Lu₂ZnHfO₆ (lutetium zinc hafnium oxide) (Ibca, No. 73)
functional: r2SCANh
computed bandgap energy: 4.61 eV

Tl2MgBr4 (I4/mmm)
functional: DD-r2SCANH with spin-orbit coupling
computed bandgap energy: 4.68 eV

LiSbSe₂ (P-3m1, No. 164)
functional: HSE
computed bandgap energy: 1.05 eV

BaThO₃ (barium thorium oxide) (Cmcm, No. 63)
functional: r²SCAN
computed bandgap energy: 3.66 eV

K₂MgZrS₄ (potassium magnesium zirconium sulfide) (P2/m, No. 10)
functional: HSE
computed bandgap energy: 2.09 eV

K2Cu3P2 (R-3m)
functional: HSE
computed bandgap energy: 0.00 eV

NaAgBi₂O₄ (sodium silver bismuth oxide) (C2, No. 5)
functional: r²SCAN
computed bandgap energy: 1.12 eV

ZrW₁₄Al intermetallic (Pm-3m, No. 221), without spin polarization
functional: GGA-PBE
computed bandgap energy: 0.00 eV

TlAuCl₄ (thallium gold chloride) (I4/mcm, No. 140)
functional: HSE
computed bandgap energy: 1.50 eV

TbScO₃ (terbium scandium oxide) (R-3, No. 148)
functional: HSE
remark: 4f levels left out
computed bandgap energy: 6.09 eV
measured: TbScO3 (Pnma): optical gap 5.61 eV (extrapolated as a direct edge, at an unstated temperature, by spectroscopic ellipsometry, on a film)

IrPSe (R3, No. 146)
functional: HSE06+D3
computed bandgap energy: 2.11 eV

Bi₂Hf₅S₁₃ (bismuth hafnium sulfide) (C2/m, No. 12)
functional: r2SCAN+rVV10
computed bandgap energy: 1.49 eV

CeSeSI₂ (C2/m, No. 12)
functional: HSE
computed bandgap energy: 1.60 eV

Li₂Mg₂GeO₅ (P2₁, No. 4)
functional: HSE
computed bandgap energy: 5.39 eV

CsTaSe₃ (cesium tantalum selenide) (P6₃/mmc, No. 194)
functional: r2SCAN+rVV10
computed bandgap energy: 0.00 eV

GeTa₂O₆ (Pmn2₁, No. 31), start: r²SCAN
functional: GW (G₀W₀@r2SCAN)
computed bandgap energy: 2.76 eV